Calculated properties

| crystal | space group | system | theory | remark | result | lab value |
|---|---|---|---|---|---|---|
| MgZn2S2Se | P3m1 | - | GGA-PBE | without LO-TO splitting | maximum zone-center phonon frequency (no LO-TO splitting) 343 cm^-1 | - |
| Ga$_{2}$InP$_{3}$ | R3 | at 3 GPa | revPBE | - | mean atomic volume 22.5 Å³/atom | - |
| Al$_{4}$NiRu | R$\bar{3}$m | - | PET-OMat-S (machine-learned potential) | - | mean atomic volume 16.1 Å³/atom | - |
| Al$_{3}$B$_{2}$P$_{2}$As$_{3}$ | R3m | -3% biaxial strain in the (11-20) plane | AM05 | - | calculated minimum direct energy gap 0.613 eV | - |
| PtCoFe | Imm2 | - | SevenNet-l3i5 (machine-learned potential) | doubtful: it relaxed to a cell whose proportions differ from the given one's by over 8% | mean atomic volume 12.8 Å³/atom | - |
| stannite SnZnAg$_{2}$Te$_{4}$ | - | -1.5% uniaxial strain along [001] | GGA-PBEsol | - | elastic strain energy 0.636 meV per atom; longitudinal stress in uniaxial tension (+) or compression (−) -0.404 GPa | - |
| InSbTe$_{3}$ | - | atomically thin sheet, -0.75% biaxial strain in its plane | PET-OMat-S (machine-learned potential) | - | elastic strain energy 0.826 meV per atom; avg. in-plane σ$_{2D}$ (tension > 0) -0.551 N/m | - |
| Zn$_{4}$Te$_{2}$SSe | Amm2 | at 4 GPa | PBE+D4+SOC | - | electron band mass 0.13 m₀ | - |
| H2Mg2SiO5 | Imm2 | - | r²SCAN | - | formation energy per atom -2.46 eV per atom | - |
| GaCaGeH | P3m1 | +2% biaxial strain in the (0001) plane | r²SCAN | - | lowest ω$_{opt}$(Γ) (< 0 if imaginary) 134.1 cm^-1 | - |
| Zn4Se3Te | P3m1 | - | LDA | - | hole eff. mass (directional harmonic avg.) 0.236 m₀; modulus of rigidity (Hill average) 28.97 GPa; VRH-averaged elastic modulus E 75.78 GPa; C$_{11}$ 106.8 GPa; C$_{12}$ 49.33 GPa | - |
| SnZnTi$_{6}$ | P$\bar{6}$m2 | +0.5% biaxial strain in the (11-20) plane | GGA-PBEsol | - | calculated E$_{gap}$ 0.00 eV | - |
| GaInSSe | P$\bar{3}$m1 | - | GW (G₀W₀@PBE) | - | calculated minimum direct energy gap 1.423 eV | - |
| AlTi | P$\bar{6}$m2 | -1% biaxial strain in the (0001) plane | PET-OMat-S (machine-learned potential) | - | lowest ω$_{opt}$(Γ) (< 0 if imaginary) 179.9 cm^-1 | - |
| VSc$_{3}$KP$_{4}$ | P$\bar{4}$3m | +1.2% biaxial strain in the (001) plane | r²SCAN | - | D(E) averaged from about 0.2 eV below to about 0.2 eV above E$_{F}$ 0.840 states/eV per atom | - |
| CrO3 | Ama2 | -3.6% biaxial strain in the (001) plane | HSE | - | calculated minimum direct energy gap 3.328 eV | unstrained CrO3 (Ama2): optical gap = 2.0 eV |
| Mg$_{2}$CaSb$_{2}$ | P$\bar{3}$m1 | +1.5% biaxial strain in the (0001) plane | MS2 | - | mean atomic volume 29.0 Å³/atom | unstrained Mg2CaSb2 (P-3m1): volume = 28.51 Å³/atom (diffraction) |
| ordered Ge$_{0.5}$Sn$_{0.5}$S$_{2}$ | - | atomically thin sheet, on the lattice of GeSnSe4 | GGA-PBE | - | ionisation energy 6.85 eV | - |
| Cd$_{2}$Be$_{2}$SeTe$_{3}$ | R3m | - | GGA-PBE | - | bulk modulus 46 GPa | - |
| ordered InCl$_{0.75}$Br$_{0.25}$ | P4/mmm | - | PET-MAD-S 1.6 (machine-learned potential) | without LO-TO splitting | maximum zone-center phonon frequency (no LO-TO splitting) 172 cm^-1 | - |
| ZnIn2S4 | Ama2 | - | PET-OMat-S (machine-learned potential) | - | bulk modulus 32 GPa | - |
| Zn$_{2}$SnMgO$_{4}$ | P$\bar{4}$2m | at 12 GPa | GLLB-SC | doubtful | electron band mass 0.61 m₀ | - |
| CoCl2 | - | sheet, +0.5% uniaxial strain in its plane, at right angles to a shortest lattice vector | PBE+U | - | ionisation energy 7.42 eV | - |
| Al$_{7}$SrBaGe | P4mm | - | GGA-PBE | - | a-axis length 4.563 Å; cell length c 10.98 Å; calculated density 3.533 g/cm3; mean nearest-neighbor separation 2.821 Å | - |